Computed values

r2SCAN+D3(BJ) gives an isolated sheet of triclinic TeSeF (No. 2) (1-layer slab) an E$_{f}$ of -0.72 eV/atom.

hybrid DFT (HSE06) predicts that chalcopyrite ZnSiAs2 (I-42d) has an a of 5.624 Å and a unit-cell edge length c of 10.92 Å. Experimentally, it has a = 5.61, c = 10.88 Å.

DFT (r2SCAN) predicts that cubic ordered Al$_{0.75}$Ga$_{0.25}$As (No. 215) has a compression modulus of 76 GPa.

DFT (LDA) gives Ni4CuSe8 (F-43m) a density of states N(E) averaged over approximately E$_{F}$ ± 0.4 eV of 0.626 states/eV per atom.

HSEsol gives the (100) facet of tetragonal NiFe$_{2}$W (No. 119) (7.2 Å thick film) a calculated E$_{g}$ of 0.00 eV.

r2SCAN+rVV10 gives the (10$\bar{1}$0) facet of trigonal Zn$_{3}$Cu$_{2}$Ni (No. 164) (7.1 Å thick film) a density of states N(E) averaged over approximately E$_{F}$ ± 0.2 eV of 0.403 states/eV per atom.

DFT (PBEsol) gives a (110) thin film of Al$_{5}$RhRu$_{4}$ (thickness ≈ 9 Å, indexed as {310} in the underlying cubic cell, In substituted for the outermost Al) a density of states N(E) averaged over approximately E$_{F}$ ± 0.2 eV of 0.863 states/eV per atom.

r2SCAN+rVV10 predicts that the (100) surface of CaMnF6 (C2/m) (11.7 Å film) has a CBM depth below vacuum of 5.77 eV.

HSEsol predicts that the (11$\bar{2}$0) facet of rhombohedral Zn$_{2}$AgSc$_{4}$Mg (No. 166) (11.9 Å thick film) has a work function of 3.92 eV.

DFT (PBEsol) gives a Pb dopant on a Zr site ($\mathrm{Pb_{Zr}}$) (next to 6 C) in trigonal In$_{2}$Zr$_{8}$C$_{3}$N$_{3}$ (No. 164) (site fraction 1/24) a density of states N(E) averaged over approximately E$_{F}$ ± 0.4 eV of 0.311 states/eV per atom.

HSE06+D3(BJ) gives a Bi dopant on an As site ($\mathrm{Bi_{As}}$) (site 2 of 2) in orpiment (As$_{2}$S$_{3}$) (site fraction 1/16) a calculated widest band gap in the vicinity of the Fermi level of 2.588 eV and a calculated ε(lowest unoccupied) − ε(highest occupied) of 2.588 eV. Experimentally, undoped As2S3 (monoclinic, P21/c) has a band gap of 2.5 eV.

DFT (r2SCAN) predicts that the (100) facet of orthorhombic NbSrO$_{3}$ (No. 62) (5.7 Å thick film) has a surface formation energy of 1.31 J m⁻².

hybrid DFT (HSE06) gives a neutral vacant S site ($\mathrm{Va_{S}}$) (next to 2 Cd and 4 Pb) in orthorhombic CdPbSTe (No. 25) (32-site supercell) a calculated widest band gap in the vicinity of the Fermi level of 0.326 eV and a calculated ε(lowest unoccupied) − ε(highest occupied) of 0.000 eV.

hybrid DFT (HSE06) gives a neutral vacant Cu site ($\mathrm{Va_{Cu}}$) in tetragonal GaCu$_{2}$Hf$_{2}$ (No. 127) (30-site supercell) a density of states N(E) averaged over approximately E$_{F}$ ± 0.4 eV of 0.469 states/eV per atom.

r2SCAN+rVV10 predicts that the (10$\bar{1}$1) facet of trigonal CoAs$_{2}$O$_{6}$ (No. 162) (6.1 Å thick film) (remark: not the ground state) has a highest spin magnetic moment among all atomic sites of 2.633 μ_B.

DFT (r2SCAN) predicts that a neutral Au-on-Sb antisite defect ($\mathrm{Au_{Sb}}$) in hexagonal Ga$_{2}$Au$_{2}$Sb (No. 194) (30-site supercell) has an average outward breathing displacement of the defect's nearest neighbours of -0.005 Å and a maximum host-atom displacement of 0.082 Å.